Task: estimate the LDA result for MgZn$_3$Se$_3$Te in #38 (+3% (001) biaxial strain).
Answer: volume 24.7 Å³ per atom

Q: What does r2SCAN give for NaLi$_2$PBr$_6$ in #148?
A: The volume is 26.3 Å³ per atom.

Task: estimate the BEEF-vdW result for SrLiSF in #129.
Answer: volume 18.2 Å³ per atom

Q: What does r2SCAN give for Si5CGe4 in R3m (-2% uniaxial strain along [0001])?
A: The volume is 18.8 Å³ per atom.

As measured, unstrained Fe3Si (Fm-3m) has a volume of 11.34 Å³/atom (diffraction).
Q: What does MACE-MPA-0 (machine-learned potential) give for Fe$_3$Si (triiron silicide) in #225 (uniaxial strain ∥ [110]: -1.2%)?
A: The volume is 11.1 Å³ per atom.

Q: What does HSE06 give for Li$_2$MgSnSe$_3$S in #1?
A: The volume is 24.8 Å³ per atom.

Q: What does HISS give for BaPt$_2$As in #122 (pressure: 0.5 GPa)?
A: The volume is 27.4 Å³ per atom.

Q: What does MACE-MPA-0 (machine-learned potential) give for Pb$_4$CGe$_3$ in #115 (-1.5% (001) biaxial strain)?
A: The volume is 27.8 Å³ per atom.

Q: What does PBEsol give for Ta$_2$Nb$_2$Co in #139 (remark: doubtful: it relaxed to a cell whose proportions differ from the given one's by over 8%)?
A: The volume is 16.0 Å³ per atom.

Q: What does HSE06 give for CdRuNiPb in #216?
A: The volume is 16.3 Å³ per atom.

In experiments on Ba3V2O8 (R-3m), the volume is 15.88 Å³/atom (diffraction).
Task: estimate the r²SCAN+D3(BJ) result for gurimite (barium orthovanadate).
Answer: volume 15.7 Å³ per atom

Q: What does PBEsol give for In4PBiSb2 in R3m?
A: The volume is 33.0 Å³ per atom.